Calculated properties

## Ge2S3Br2 [P-1, no. 2]
r²SCAN+rVV10 results
calculated band gap Eg: 2.80 eV

## NbPd2Te3 [P21/m]
HSE06 results
calculated band gap Eg: 0.00 eV

## Li5AlSi2O8 [C2, no. 5]
HSE06 results
calculated band gap Eg: 6.59 eV

## SiAs4Te7 [P-3m1, no. 164]
GW (G0W0@HSE06) results
calculated band gap Eg: 0.35 eV

## Ca2RhPd [P4/mmm, no. 123]
r2SCAN results
calculated band gap Eg: 0.00 eV

## BaCaRu2Ge2 [P4mm, no. 99]
HSE06 results
calculated band gap Eg: 0.00 eV

## Zr6Co16Al7 [Fm-3m]
r2SCAN results
calculated band gap Eg: 0.00 eV

## C10H10Br4 [P21/c]
HSE06 results
calculated band gap Eg: 3.81 eV

## RbYS2 [R-3m, no. 166]
HSE06 results
calculated band gap Eg: 3.26 eV
measured: RbYS2 (R-3m): band gap 4.04 eV (doped, band edge in photoluminescence excitation)

## Ag2MnTe3 [C2/c, no. 15]
r²SCAN+rVV10 results
calculated band gap Eg: 0.00 eV

## Rb2ThBr5Cl [I4mm, no. 107]
HSE06 results
calculated band gap Eg: 5.24 eV

## TlCuFeSe2 [I-4m2, no. 119]
HSE06 results
calculated band gap Eg: 1.33 eV

## Sr2AgAuBi2 [P-6m2]
HSE06 results
calculated band gap Eg: 0.00 eV

## BaLa(BO3)2 [C2/c, no. 15]
HSE06 results
calculated band gap Eg: 0.00 eV

## Na5PbO5 [C2/m]
HSE06 results
calculated band gap Eg: 0.00 eV

## UTe2Br2 [C2/m]
HSE06 results
calculated band gap Eg: 0.90 eV

## Ba3SrBi2O9 [P-3m1]
HSE06 results
calculated band gap Eg: 1.49 eV

## filled skutterudite BaRu4P12
r2SCAN results
calculated band gap Eg: 0.00 eV

## Ce2PaUN4 [P2/m, no. 10]
HSE06 results
calculated band gap Eg: 0.00 eV

## Na3GeSe3 [P21/c, no. 14]
HSE06 results
calculated band gap Eg: 2.91 eV

## Rb2CaBe2Se4 [C2/m, no. 12]
HSE06 results
calculated band gap Eg: 3.31 eV

## CsSb2O4(PO4) [C2/m, no. 12]
HSE06 results
calculated band gap Eg: 4.14 eV

## CBrF3 [P21/c, no. 14]
HSE06 results
calculated band gap Eg: 6.47 eV

## Li4PuO4 [C2/m, no. 12]
r2SCAN results
calculated band gap Eg: 1.48 eV